Task: estimate the DFT (r2SCAN) result for orthorhombic MgLaZn2In [#22].
Answer: lattice parameter a 6.245 Å, b 6.263 Å, unit cell dimension c 11.50 Å, crystal density 6.037 g/cm³, average nearest-neighbor distance ⟨d_NN⟩ 2.750 Å and mean interatomic distance between lanthanum and its 16 nearest neighbouring atoms 3.491 Å

In the lab, SnS (Pnma) shows a = 11.19, b = 3.98, c = 4.33 Å (295 K, synchrotron powder XRD, on the paper's own axes). In the lab, SnS (herzenbergite, Pnma) at ambient pressure shows a density of 5.22 g/cm³.
Q: What does DFT (r2SCAN) give for alpha-SnS [#62] (at 4.5 GPa)?
A: The lattice parameter a is 10.94 Å, the b is 3.927 Å, the unit cell dimension c is 4.220 Å, the crystal density is 5.526 g/cm³, the average nearest-neighbor distance ⟨d_NN⟩ is 2.608 Å and the distance from tin to the closest atom in its first coordination shell is 2.608 Å.

Task: estimate the DFT (r2SCAN) result for rhombohedral Ca4MgSe5 [#166].
Answer: lattice parameter a 4.131 Å, unit cell dimension c 50.64 Å, crystal density 3.857 g/cm³ and average nearest-neighbor distance ⟨d_NN⟩ 2.908 Å

Task: estimate the DFT (r2SCAN) result for Mg3Y2Sc [P4/mmm].
Answer: lattice parameter a 3.743 Å, unit cell dimension c 11.25 Å, crystal density 3.116 g/cm³ and average nearest-neighbor distance ⟨d_NN⟩ 3.215 Å

Q: What does DFT (r2SCAN) give for trigonal In2GaAl3P6 [#157]?
A: The lattice parameter a is 6.859 Å, the unit cell dimension c is 6.510 Å, the crystal density is 3.544 g/cm³, the average nearest-neighbor distance ⟨d_NN⟩ is 2.391 Å and the mean interatomic distance between indium and its 4 nearest neighbouring atoms is 2.529 Å.

Task: estimate the DFT (r2SCAN) result for CdHg3SeTe3 [Amm2].
Answer: lattice parameter a 4.570 Å, b 9.159 Å, unit cell dimension c 12.95 Å, crystal density 7.205 g/cm³ and average nearest-neighbor distance ⟨d_NN⟩ 2.762 Å

Task: estimate the DFT (r2SCAN) result for monoclinic Cd2Sn2As3Sb [#5].
Answer: lattice parameter a 13.71 Å, b 6.236 Å, unit cell dimension c 6.271 Å, crystal density 5.608 g/cm³, average nearest-neighbor distance ⟨d_NN⟩ 2.660 Å and β (conventional cell) 116.7 deg

Experimentally, CdS (F-43m) has a = 5.832 Å (X-ray diffraction) and a density of 4.82 g/cm³ (cubic).
Q: What does DFT (r2SCAN) give for zinc-blende CdS [F-43m]?
A: The lattice parameter a is 5.878 Å, the crystal density is 4.725 g/cm³, the average nearest-neighbor distance ⟨d_NN⟩ is 2.545 Å and the mean interatomic distance between sulfur and its 4 nearest neighbouring atoms is 2.545 Å.

Task: estimate the DFT (r2SCAN) result for rhombohedral Al5N2P2Sb [#160] (+1.5% axial strain in the [11-20] direction).
Answer: lattice parameter a 3.594 Å, unit cell dimension c 46.29 Å, crystal density 3.300 g/cm³, average nearest-neighbor distance ⟨d_NN⟩ 2.113 Å, distance from aluminum to the closest atom in its first coordination shell 1.860 Å and distance from aluminum to the furthest atom in its first coordination sphere 2.355 Å

Task: estimate the HSE06+D3 result for orthorhombic SiH3Cl [#36] (at 4 GPa) (remark: doubtful: two programs disagree under rVV10).
Answer: lattice parameter a 6.410 Å and b 5.101 Å

In the lab, MoTe2 (P63/mmc) shows a = 3.518, c = 13.974 Å (2H, literature diffraction data) and a density of 7.78 g/cm³ (hexagonal, powder, theoretical density from lattice constants).
Q: What does r2SCAN+rVV10 give for α-MoTe2?
A: The lattice parameter a is 3.546 Å, the unit cell dimension c is 14.20 Å, the crystal density is 7.539 g/cm³, the average nearest-neighbor distance ⟨d_NN⟩ is 2.724 Å, the distance from tellurium to the closest atom in its first coordination shell is 2.724 Å and the distance from tellurium to the furthest atom in its first coordination sphere is 2.724 Å.

In the lab, CaTiN2 (Pmmn) shows a = 3.613, b = 3.937, c = 7.542 Å (293 K, diffraction, on the paper's own axes).
Task: estimate the DFT (r2SCAN) result for orthorhombic CaTiN2 [#59].
Answer: lattice parameter a 3.634 Å, b 3.913 Å, unit cell dimension c 7.549 Å, crystal density 3.587 g/cm³ and average nearest-neighbor distance ⟨d_NN⟩ 2.018 Å

Q: What does DFT (r2SCAN) give for tetragonal ordered Sn0.5Ge0.5Se2 [#82]?
A: The lattice parameter a is 6.051 Å, the unit cell dimension c is 9.953 Å, the crystal density is 4.622 g/cm³ and the average nearest-neighbor distance ⟨d_NN⟩ is 2.397 Å.

Task: estimate the DFT (r2SCAN) result for tetragonal PdAuZn [#107] (remark: doubtful).
Answer: lattice parameter a 2.945 Å and unit cell dimension c 10.51 Å

Task: estimate the DFT (r2SCAN) result for BaAu2Sn [R-3m].
Answer: lattice parameter a 4.755 Å, unit cell dimension c 17.11 Å, crystal density 9.666 g/cm³ and average nearest-neighbor distance ⟨d_NN⟩ 2.998 Å

Task: estimate the DFT (r2SCAN) result for BeCdSSe [Pmc21].
Answer: lattice parameter a 3.843 Å, b 6.864 Å, unit cell dimension c 6.316 Å, crystal density 4.634 g/cm³, average nearest-neighbor distance ⟨d_NN⟩ 2.256 Å and mean interatomic distance between beryllium and its 4 nearest neighbouring atoms 2.205 Å

Task: estimate the r2SCAN+rVV10 result for trigonal LiMn3S4F2 [#164].
Answer: lattice parameter a 3.395 Å, unit cell dimension c 15.84 Å, crystal density 3.549 g/cm³, average nearest-neighbor distance ⟨d_NN⟩ 2.319 Å, distance from sulfur to the closest atom in its first coordination shell 2.347 Å and distance from sulfur to the furthest atom in its first coordination sphere 2.577 Å

Task: estimate the DFT (PBEsol) result for tetragonal La6MnZnN2 [#139] ((110) in-plane biaxial strain of -2.4%).
Answer: lattice parameter a 5.347 Å, unit cell dimension c 15.78 Å, crystal density 7.234 g/cm³, average nearest-neighbor distance ⟨d_NN⟩ 2.563 Å, distance from zinc to the closest atom in its first coordination shell 3.118 Å and distance from zinc to the furthest atom in its first coordination sphere 3.118 Å

Q: What does DFT (r2SCAN) give for monoclinic MgCd2HgS4 [#6] (+1.2% axial strain in the [001] direction)?
A: The lattice parameter a is 6.705 Å, the b is 4.118 Å, the unit cell dimension c is 7.222 Å, the crystal density is 4.813 g/cm³, the average nearest-neighbor distance ⟨d_NN⟩ is 2.502 Å and the distance from magnesium to the closest atom in its first coordination shell is 2.453 Å.

Experimentally, BeTe (zincblende, F-43m) has a density of 5.09 g/cm³ (calculated (X-ray) density).
Task: estimate the DFT (r2SCAN) result for wurtzite BeTe.
Answer: lattice parameter a 3.989 Å, unit cell dimension c 6.590 Å, crystal density 4.996 g/cm³, average nearest-neighbor distance ⟨d_NN⟩ 2.449 Å and min. NN distance for Be 2.449 Å

When unstrained CV2 (Mo2C type, P-3m1) is measured, the density is 5.75 g/cm³ (x-ray). When unstrained CV2 (Mo2C type, pseudohexagonal, P-3m1) is measured, a = 2.906, c = 4.597 Å.
Q: What does DFT (r2SCAN) give for trigonal CV2 [#164] (+1.2% axial strain in the [11-20] direction)?
A: The lattice parameter a is 2.867 Å, the unit cell dimension c is 4.484 Å, the crystal density is 5.886 g/cm³, the average nearest-neighbor distance ⟨d_NN⟩ is 1.992 Å, the distance from vanadium to the closest atom in its first coordination shell is 1.992 Å and the distance from vanadium to the furthest atom in its first coordination sphere is 2.031 Å.

Q: What does DFT (r2SCAN) give for trigonal BaIrPdO6 [#149] ((0001) in-plane biaxial strain of -1.6%)?
A: The lattice parameter a is 5.145 Å, the unit cell dimension c is 5.868 Å, the crystal density is 6.567 g/cm³, the average nearest-neighbor distance ⟨d_NN⟩ is 2.015 Å, the distance from palladium to the closest atom in its first coordination shell is 1.987 Å and the distance from palladium to the furthest atom in its first coordination sphere is 1.987 Å.

Q: What does DFT (r2SCAN) give for tetragonal TiTaCu [#129] (at 3 GPa)?
A: The lattice parameter a is 3.189 Å, the unit cell dimension c is 8.961 Å, the crystal density is 10.65 g/cm³, the average nearest-neighbor distance ⟨d_NN⟩ is 2.667 Å, the distance from copper to the closest atom in its first coordination shell is 2.579 Å and the distance from copper to the furthest atom in its first coordination sphere is 2.646 Å.

Q: What does DFT (r2SCAN) give for rhombohedral Sc4InAl3N8 [#160]?
A: The lattice parameter a is 3.080 Å, the unit cell dimension c is 60.55 Å, the crystal density is 4.884 g/cm³ and the average nearest-neighbor distance ⟨d_NN⟩ is 2.161 Å.